DFT results

When Au2HgSiTe4 (I-42m) is calculated with r²SCAN+SOC, the formation energy per atom is -0.1 eV atom⁻¹.
When intermetallic MoPt3 (I4/mmm) is calculated with SCAN+rVV10, the formation energy per atom is -0.4 eV atom⁻¹.
When the iron nitride FeN4 (P-1) (biaxial ε∥ = -3%, (001) plane) is calculated with r²SCAN (remark: without LO-TO splitting), the top zone-centre optical mode is 1277 1/cm.
We ran PBEsol on Sn2GeSTe2 (P3m1) (at a pressure of 8 GPa) and found that its V/N is 24 A^3/atom.
We ran HSE06 on Cd6Te3S2Se (Cm) and found that its V/N is 31 A^3/atom.
When intermetallic HfTiZn (P4/nmm) is calculated with PET-OMAD-S (machine-learned potential), the minimum optical phonon frequency ω_min at the Γ point (imaginary modes negative) is 60.04 1/cm.
When the rubidium chloride RbCl2 (I4/mmm) is calculated with PET-OMAD-S (machine-learned potential), the minimum optical phonon frequency ω_min at the Γ point (imaginary modes negative) is 24.29 1/cm.
We ran PBEsol on L21 MnFe2Si (remark: without LO-TO splitting) and found that its top zone-centre optical mode is 350 1/cm.
When the magnesium palladium oxide MgPdO3 (P6322) is calculated with PBEsol (remark: doubtful), the conduction-band effective mass is 1.62 m₀.
When BaMnGe (P4/nmm) is calculated with WC, the density of states N(E) averaged over approximately EF ± 0.2 eV is 0.807 states/eV per atom, the DOS spin polarization near EF is -40.13 % and the largest single-site spin moment (m_max) is 2.301 Bohr magnetons. As measured, it has an ordered moment of 3.7 μB (for Mn, by neutron diffraction).
When In4NAs3 (R3m) (biaxial ε∥ = -2.4%, (0001) plane) is calculated with optB88-vdW, the V/N is 26 A^3/atom.
We ran MS0 on intermetallic MgZrRu4 (F-43m) (using the MgZrFe4 cell parameters) and found that its density of states N(E) averaged over approximately EF ± 0.2 eV is 0.805 states/eV per atom.